{"formula": "Na2TiO3", "sg": "C2/c", "xc": "hybrid DFT (HSE06)", "formation enthalpy [eV per atom]": -2.51, "measured": "Na2TiO3 (A): formation enthalpy = -1576.1 kJ/mol (298 K)"}
{"formula": "F5KNiPd", "sg": "Amm2", "xc": "r²SCAN+U", "atomic volume [Å³ per atom]": 13.8}
{"formula": "fluorite-type F2Mn", "xc": "r²SCAN+U+rVV10", "calculated direct band gap [eV]": 4.02, "measured": "F2Mn (rutile, P42/mnm): band gap = 9.0 eV"}
{"formula": "elpasolite AgCl6Cs2In", "xc": "hybrid DFT (HSE06)", "calculated band gap [eV]": 2.37}
{"formula": "Li7Sn2", "sg": "P-3m1", "xc": "DFT (r2SCAN)", "atomic volume [Å³ per atom]": 17.8, "measured": "Li7Sn2 (Cmmm): volume = 17.84 Å³/atom (diffraction)"}
{"formula": "H2ZnZr2", "sg": "I4/mmm", "xc": "DFT (r2SCAN)", "atomic volume [Å³ per atom]": 12.9}
{"formula": "Ba2I6Sr", "sg": "P-62m", "xc": "vdW-DF-cx", "formation enthalpy [eV per atom]": -1.83}
{"formula": "Ba2NbO6Tm", "sg": "Fm-3m", "xc": "DFT (PBE)", "remark": "4f moments left out", "total magnetic moment per atom [μ_B/atom]": 0.00}
{"formula": "NbSbTi", "sg": "I4/mmm", "xc": "DFT (PBE)", "bulk modulus K [GPa]": 120}
{"formula": "Rb2TiI2Br4", "sg": "I4/mmm", "xc": "r²SCAN+rVV10", "formation enthalpy [eV per atom]": -1.55}
{"formula": "Li2NiAlO4", "sg": "P-1", "xc": "r²SCAN+U", "atomic volume [Å³ per atom]": 8.2}
{"formula": "CsCu3Se2", "sg": "C2/m", "xc": "DFT (r2SCAN)", "density [g/cm^3]": 6.15, "decomposition energy ΔEd (compound minus competing phases) [meV per atom]": 29, "energy of cohesion [eV per atom]": 3.42}
{"formula": "BrCl2Ir", "sg": "C2/m", "xc": "r²SCAN+rVV10", "total magnetic moment per atom [μ_B/atom]": 0.00}
{"formula": "Z phase (CrNTa)", "xc": "DFT (r2SCAN)", "maximum local magnetic moment [μB]": 0.95, "magnetization [T]": 0.00, "magnitude of the spin polarisation P at the Fermi energy [%]": 0.0, "energy of the lowest non-ferromagnetic order relative to the ferromagnetic state [meV per magnetic atom]": -13}
{"formula": "U3Rh2AuZn3", "sg": "P-62m", "xc": "DFT (r2SCAN)", "formation enthalpy [eV per atom]": -0.45}
{"formula": "AgPt3Zn4", "sg": "I4/mmm", "xc": "DFT (r2SCAN)", "calculated band gap [eV]": 0.00}